DFT results

PBEsol+U gives CrF3 in R-3c (spins alternating (10-10) planes) a net moment of 0.00 μB per atom. PBEsol predicts that Co1 Fe1 Ni1 Pd1 in P4mm has a net moment of 1.38 μB per atom. Experiment gives Fe0.25Co0.25Ni0.25Pd0.25 (alloy, Fm-3m) a saturation moment per atom of 1.458 μB (50 K, isothermal magnetization curve). PBEsol gives an ultrathin sheet of F3 Ti1 (+1% in-plane biaxial strain) (remark: doubtful: a reported test of magnetic order or of stability may not show what is said of it) a net moment of 0.25 μB per atom. PBE gives B3 Co17 Sc2 in R-3m a net moment of 0.96 μB per atom. PBE gives Cr1 Cu1 O1 S1 in Pm a net moment of 0.00 μB per atom. PBE+D3(BJ) gives S4 Sn1 V1 in P3m1 (biaxially strained by +1% in the (0001) plane) a net moment of 0.17 μB per atom. r2SCAN predicts that SrFeNSe2 in P4/mmm has a net moment of 0.19 μB per atom. PBEsol gives B4 Co3 Fe1 in Cm a net moment of 0.08 μB per atom. PBEsol gives CoPdGe in P4/nmm (on the lattice of IrPdGe) a net moment of 0.17 μB per atom. r2SCAN predicts that Ca3 Mn2 O8 Ti1 in P1 has a net moment of 0.29 μB per atom. PBE predicts that Cr1 Ge2 Ni3 in Pnma has a net moment of 0.00 μB per atom. PBEsol gives Co1 Fe2 Pt1 in Cmmm (constrained to the Fe<sub>2</sub>CoNi lattice) (remark: doubtful) a net moment of 1.64 μB per atom. SCAN gives cubic perovskite SrVO<sub>3</sub> (remark: doubtful) a net moment of 0.20 μB per atom. r2SCAN predicts that FeLa2BiO6 in R-3 (-0.8% uniaxial strain along [1-100]) has a net moment of 0.50 μB per atom. PBE+U predicts that Eu5Au2Sb in I4/mcm has a net moment of 4.61 μB per atom. PBE+D3(BJ) gives Re1 S4 W1 in P-6m2 (constrained to the TaWS<sub>4</sub> lattice) a net moment of 0.08 μB per atom. AM05 predicts that AuCrTe2 in P-3m1 has a net moment of 0.80 μB per atom. PBE gives CaIrO3 in Cmcm (-1% biaxial strain in the (001) plane) a net moment of 0.16 μB per atom. As measured, unstrained CaIrO3 (Cmcm) has a saturation moment per atom of 0.008 μB (polycrystal, 5 K, SQUID magnetometry). r2SCAN predicts that O3 Pb1 Ru1 in Pm-3m has a net moment of 0.43 μB per atom. PBE predicts that Ru7Co in Pmmm (+0.8% biaxial strain in the (001) plane) has a net moment of 0.15 μB per atom. r2SCAN predicts that Ba2 Fe3 Li1 O6 in Fmmm has a net moment of 0.00 μB per atom. LDA predicts that SnReS4 in P3m1 (at 1.5 GPa) has a net moment of 0.13 μB per atom. PBEsol gives Cr1 N7 Ti5 Zr1 in I4mm (under +3.6% shear between [001] and [100]) a net moment of 0.15 μB per atom. PBEsol predicts that Ba1 Fe2 O6 Sn1 in P4/mmm has a net moment of 0.64 μB per atom. PBEsol predicts that O4 Ta1 V1 in Cmmm has a net moment of 0.32 μB per atom. PBE gives Co5 Fe6 Ni1 in Pmmm (+1.6% uniaxial strain parallel to [010]) a net moment of 2.17 μB per atom. r2SCAN gives La2 Mn1 S6 Ti1 in Fm-3m a net moment of 0.47 μB per atom. PBEsol predicts that Cs2 I6 Mn1 Ni1 in P-3m1 has a net moment of 0.30 μB per atom. PBEsol gives Fe1 Mn1 Ni4 Pt2 in Pmmm a net moment of 1.19 μB per atom. PBE predicts that Fe1 Mn1 Pd5 Pt1 in Pmmm has a net moment of 1.10 μB per atom. PBE+U gives Ag1 Cr1 F6 K1 in Imma a net moment of 0.22 μB per atom. r2SCAN gives Heusler MnFe<sub>2</sub>Al (remark: not the ground state) a net moment of 1.53 μB per atom. Experimentally, it has a saturation moment per atom of 0.3425 μB (2 K, spontaneous magnetization).